Calculated properties

tetragonal Ta₂ScRbO₆ (I4̄2m) by MACE-MPA-0 (machine-learned potential) -> volume 12.6 Å³/atom
InSbNi2O6 (R3) by DFT (PBEsol) -> volume 10.9 Å³/atom
monoclinic ordered In₀.₂₅Ga₀.₃₇₅Al₀.₃₇₅N (Pm) by DFT (PBEsol) -> volume 12.0 Å³/atom
tetragonal Ru₂PbBaO₆ (I4̄2m) by MACE-MPA-0 (machine-learned potential) -> volume 13.1 Å³/atom
tetragonal WSnO₅ (I4mm), under 5 GPa pressure by vdW-DF-cx -> volume 17.9 Å³/atom
cubic tin disulfide (SnS₂) (Fd3̄m) by DFT (PBEsol) -> volume 23.1 Å³/atom
cubic InAu₄Sb (F4̄3m), under 8 GPa pressure by RPBE -> volume 20.3 Å³/atom
monoclinic ordered NiGe₀.₁₂₅Si₀.₈₇₅ (Cm), +1.6% isotropic strain within the (001) plane by PET-OMAD-S (machine-learned potential) -> volume 12.2 Å³/atom
molybdenum (Mo) by PET-OMAD-S (machine-learned potential) -> volume 15.3 Å³/atom [expt.: volume 15.58 Å³/atom (diffraction)]
NaBaZrBiO6 (F-43m) by AM05 -> volume 14.4 Å³/atom
trigonal Nb₂W (P3̄m1) by DFT (LDA) -> volume 16.4 Å³/atom
orthorhombic Al₂NiPt (Pmn2₁) by DFT (PBE) -> volume 14.1 Å³/atom